Calculated properties

SevenNet-0 (machine-learned potential) run on SiGe [P3m1, No. 156] finished: elastic constant C44 = 28.55 GPa
PET-OMat-S (machine-learned potential) run on RuCuAl [I4mm, No. 107] finished: elastic constant C44 = 95.99 GPa, Hill-averaged Poisson ratio = 0.353
GGA-PBE run on Sn7Si [P3m1, No. 156] finished: elastic constant C44 = 19.18 GPa, Hill-averaged Poisson ratio = 0.267, empirical Vickers hardness estimate = 3.268 GPa, longitudinal sound velocity vl (polycrystalline) = 3.627 km s⁻¹, vt (polycrystal) = 2.046 km s⁻¹, Debye temperature from elastic constants = 208.2 K
GGA-PBE run on α-WO3 [P4/nmm, No. 129] finished: elastic constant C44 = 56.74 GPa, Hill-averaged Poisson ratio = 0.256, longitudinal sound velocity vl (polycrystalline) = 6.421 km s⁻¹, vt (polycrystal) = 3.679 km s⁻¹, Debye temperature from elastic constants = 500.9 K [measured: WO3 (phase not stated): Debye temperature 380 K (1 to 55 K, calorimetric, heat capacity)]
PET-OMAD-S (machine-learned potential) run on Pt2Sb3 [P63/mmc, No. 194] finished: elastic constant C44 = 16.86 GPa
GGA-PBE run on cubic TiC finished: elastic constant C44 = 167.2 GPa, Hill-averaged Poisson ratio = 0.212, longitudinal sound velocity vl (polycrystalline) = 9.993 km s⁻¹, vt (polycrystal) = 6.041 km s⁻¹, Debye temperature from elastic constants = 917.5 K [measured: C44 175 GPa (cubic, single crystal, 298 K), Poisson's ratio 0.19 (ceramic, 298 K, hot-pressed, pulse echo overlap), longitudinal speed of sound 10.09 km/s (ceramic, 96% dense, pulse-echo ultrasonic), transverse speed of sound 6.1 km/s (ceramic, 96% dense, pulse-echo ultrasonic), Debye temperature 940 K (from elastic constants, per gram-atom basis, average or preferred value)]
GGA-PBEsol run on YInN2 [P4/mmm, No. 123] finished: elastic constant C44 = 107.9 GPa, Hill-averaged Poisson ratio = 0.234, longitudinal sound velocity vl (polycrystalline) = 6.612 km s⁻¹, vt (polycrystal) = 3.896 km s⁻¹, Debye temperature from elastic constants = 539.0 K
PET-MAD-S 1.6 (machine-learned potential) run on InGaSbAs [P3m1, No. 156] finished: elastic constant C44 = 23.64 GPa, Hill-averaged Poisson ratio = 0.269, empirical Vickers hardness estimate = 4.341 GPa, longitudinal sound velocity vl (polycrystalline) = 4.059 km s⁻¹, vt (polycrystal) = 2.282 km s⁻¹, Debye temperature from elastic constants = 247.0 K
MACE-MPA-0 (machine-learned potential) run on MgZnZr2O6 [R3, No. 146] finished: elastic constant C44 = 62.30 GPa, Hill-averaged Poisson ratio = 0.293, longitudinal sound velocity vl (polycrystalline) = 6.709 km s⁻¹, vt (polycrystal) = 3.631 km s⁻¹, Debye temperature from elastic constants = 525.7 K
MACE-MPA-0+D3(BJ) (machine-learned potential) run on Mg2Zn4Se3Te3 [P3m1, No. 156] finished: elastic constant C44 = 13.24 GPa
MACE-MPA-0 (machine-learned potential) run on Nb4ZnPbC2 [P-6m2, No. 187] finished: elastic constant C44 = 50.82 GPa
PET-OMat-S (machine-learned potential) run on 2H-AlP finished: elastic constant C44 = 39.18 GPa
PET-OMat-S (machine-learned potential) run on NbAs [I41md, No. 109] finished: elastic constant C44 = 92.95 GPa, Hill-averaged Poisson ratio = 0.272, longitudinal sound velocity vl (polycrystalline) = 5.950 km s⁻¹, vt (polycrystal) = 3.328 km s⁻¹, Debye temperature from elastic constants = 421.9 K [measured: Debye temperature 450 K (Weyl semimetal phase, single crystal, calorimetric, thermal relaxation calorimetry)]
MACE-MPA-0 (machine-learned potential) run on CdZnSe2 [P-4m2, No. 115] finished: elastic constant C44 = 25.59 GPa
PET-OMat-S (machine-learned potential) run on Y3Sc3AlN7 [R3m, No. 160] finished: elastic constant C44 = 115.8 GPa
PW91 run on LaIn3 [Pm-3m, No. 221] finished: elastic constant C44 = 29.22 GPa, Hill-averaged Poisson ratio = 0.271, longitudinal sound velocity vl (polycrystalline) = 3.453 km s⁻¹, vt (polycrystal) = 1.935 km s⁻¹, Debye temperature from elastic constants = 212.2 K [measured: Debye temperature 168.5 K (calorimetric, from lattice specific heat above 20 K)]
rigid-ion Morse (force field) run on MgGeO3 [R32, No. 155] finished: elastic constant C44 = 87.78 GPa, Hill-averaged Poisson ratio = 0.289, longitudinal sound velocity vl (polycrystalline) = 8.142 km s⁻¹, vt (polycrystal) = 4.432 km s⁻¹, Debye temperature from elastic constants = 688.0 K [measured: MgGeO3 (ilmenite structure, R-3): longitudinal speed of sound 7.97 km/s (polycrystal), transverse speed of sound 4.21 km/s (polycrystal)]
SevenNet-0 (machine-learned potential) run on Sc3In2N5 [I4/mmm, No. 139] finished: elastic constant C44 = 100.5 GPa, Hill-averaged Poisson ratio = 0.277, longitudinal sound velocity vl (polycrystalline) = 7.384 km s⁻¹, vt (polycrystal) = 4.104 km s⁻¹, Debye temperature from elastic constants = 593.0 K
PET-OMat-S (machine-learned potential) run on AuCuSnBi [P3m1, No. 156] finished: elastic constant C44 = 18.16 GPa, Hill-averaged Poisson ratio = 0.398, longitudinal sound velocity vl (polycrystalline) = 2.910 km s⁻¹, vt (polycrystal) = 1.200 km s⁻¹, Debye temperature from elastic constants = 142.3 K
GGA-PBEsol run on LuCdSn [F-43m, No. 216] finished: elastic constant C44 = 8.57 GPa, direction-averaged Drude plasma frequency = 5.117 eV, direction-averaged ρλ = 12.32 10⁻¹⁶ Ω m², Hill-averaged Poisson ratio = 0.426, longitudinal sound velocity vl (polycrystalline) = 2.800 km s⁻¹, vt (polycrystal) = 1.002 km s⁻¹
GFN1-xTB (tight binding) run on BP [R-3m, No. 166] finished: elastic constant C44 = 114.2 GPa, Hill-averaged Poisson ratio = 0.195, empirical Vickers hardness estimate = 18.91 GPa, longitudinal sound velocity vl (polycrystalline) = 10.73 km s⁻¹, vt (polycrystal) = 6.610 km s⁻¹, Debye temperature from elastic constants = 945.6 K [measured: BP (F-43m): Poisson's ratio 0.15 (polycrystal, derived from nanoindentation modulus and X-ray bulk modulus), Vickers hardness 3500 kgf/mm² (microhardness), Debye temperature 950 K (calorimetric, T→0 limit from published cryogenic heat capacities)]
MACE-MPA-0 (machine-learned potential) run on ScBiO2Te [I4mm, No. 107] finished: elastic constant C44 = 10.95 GPa, Hill-averaged Poisson ratio = 0.348, longitudinal sound velocity vl (polycrystalline) = 3.934 km s⁻¹, vt (polycrystal) = 1.899 km s⁻¹, Debye temperature from elastic constants = 240.0 K
GGA-PBEsol run on ZnCd3Se4 [P-43m] finished: elastic constant C44 = 25.53 GPa, Hill-averaged Poisson ratio = 0.353, longitudinal sound velocity vl (polycrystalline) = 3.749 km s⁻¹, vt (polycrystal) = 1.788 km s⁻¹, Debye temperature from elastic constants = 200.7 K
MACE-MPA-0 (machine-learned potential) run on LaSm [R-3m, No. 166] finished: elastic constant C44 = 17.08 GPa, Hill-averaged Poisson ratio = 0.230, longitudinal sound velocity vl (polycrystalline) = 2.849 km s⁻¹, vt (polycrystal) = 1.688 km s⁻¹, Debye temperature from elastic constants = 169.4 K